DFT results

At the r2SCAN+rVV10 level, AlHg<sub>2</sub>CuS<sub>4</sub> [I-4] shows a volume per atom of 21.5 A^3/atom.
According to r2SCAN, alpha-lanthanum metaborate has a volume per atom of 10.6 A^3/atom. In experiments on LaB3O6 (C2/c), the volume is 10.60 Å³/atom (diffraction).
At the r2SCAN level, zinc pyroarsenate [C2/c] shows a volume per atom of 12.2 A^3/atom. Experimentally, it has a volume of 12.13 Å³/atom (240 K, diffraction).
At the r2SCAN+rVV10 level, Hf<sub>4</sub>C<sub>3</sub>Sb [P6<sub>3</sub>/mmc] shows a volume per atom of 14.7 A^3/atom.
According to r2SCAN+rVV10, MgIn2Se2S2 [R-3m] has a volume per atom of 25.5 A^3/atom.
According to r2SCAN, Sc4SbTe4 [C2/m] has a volume per atom of 28.0 A^3/atom.
According to r2SCAN, PdAg2S [Cmcm] has a volume per atom of 17.4 A^3/atom.
At the optB88-vdW level, Mo<sub>7</sub>OsSe<sub>16</sub> [Cm] shows a volume per atom of 21.1 A^3/atom.
At the r2SCANh level, AlMg<sub>28</sub>Cu<sub>2</sub>SbO<sub>32</sub> [Cmmm] shows a volume per atom of 9.5 A^3/atom.
At the r2SCAN level, MnRbO<sub>2</sub> [P-1] shows a volume per atom of 17.1 A^3/atom.
According to r2SCAN, PtBa<sub>8</sub>O<sub>2</sub> [C2/m] has a volume per atom of 42.3 A^3/atom.
According to r2SCAN+rVV10, ScIBr<sub>2</sub> [C2/m] has a volume per atom of 33.2 A^3/atom.
According to HSE06, Sn<sub>7</sub>TiO<sub>16</sub> [Immm] has a volume per atom of 11.8 A^3/atom.
At the r2SCAN+rVV10 level, Sn<sub>3</sub>Ag<sub>7</sub> [P2<sub>1</sub>/m] shows a volume per atom of 19.0 A^3/atom.
At the r2SCAN+rVV10 level, Zr5Sb3 [Pnma] shows a volume per atom of 22.6 A^3/atom.
According to r2SCAN, PdCoZr<sub>4</sub> [I422] has a volume per atom of 19.3 A^3/atom.
According to PBEsol, AlGa<sub>2</sub>Mg [Pnma] has a volume per atom of 18.0 A^3/atom.
At the r2SCAN level, HgBeGe<sub>2</sub>P<sub>4</sub> [I-4] shows a volume per atom of 19.8 A^3/atom.
At the r2SCAN level, ZnNiLa<sub>2</sub> [P2<sub>1</sub>/m] shows a volume per atom of 25.4 A^3/atom.
At the r2SCAN+rVV10 level, CdNi<sub>6</sub>Pr<sub>12</sub> [Im-3] shows a volume per atom of 26.6 A^3/atom.
According to r2SCAN, WV<sub>15</sub> [Pm-3m] (no spin) has a volume per atom of 13.4 A^3/atom.
At the r2SCAN level, GaAuTi<sub>6</sub> [Pm-3] shows a volume per atom of 16.3 A^3/atom.
According to r2SCAN, Pb2Pa2O7 [Fd-3m] has a volume per atom of 17.0 A^3/atom.
According to r2SCAN, ScC [I4/mmm] has a volume per atom of 14.0 A^3/atom.
According to r2SCAN, V<sub>16</sub>CSe<sub>15</sub> [Fmm2] has a volume per atom of 17.7 A^3/atom.
At the r2SCAN+rVV10 level, Bi<sub>2</sub>GaLa [P6/mmm] shows a volume per atom of 29.2 A^3/atom. In experiments on it, the volume is 29.10 Å³/atom (295 K, diffraction).
At the r2SCAN+rVV10 level, ThCs<sub>2</sub>Te<sub>3</sub> [C2/m] shows a volume per atom of 45.0 A^3/atom.
At the r2SCAN level, β-lithium phosphate shows a volume per atom of 9.6 A^3/atom. Experiment gives it a volume of 9.72 Å³/atom (diffraction).
At the HSE06 level, double perovskite barium indium niobate shows a volume per atom of 14.2 A^3/atom.
According to r2SCANh, Cd<sub>7</sub>Mg<sub>8</sub>PbO<sub>16</sub> [P-1] has a volume per atom of 11.4 A^3/atom.
According to r2SCANh, Ca<sub>16</sub>Ge<sub>15</sub>O<sub>48</sub>N [P-1] has a volume per atom of 10.2 A^3/atom.
At the r2SCAN level, TiV8 [I4/mmm] shows a volume per atom of 13.9 A^3/atom.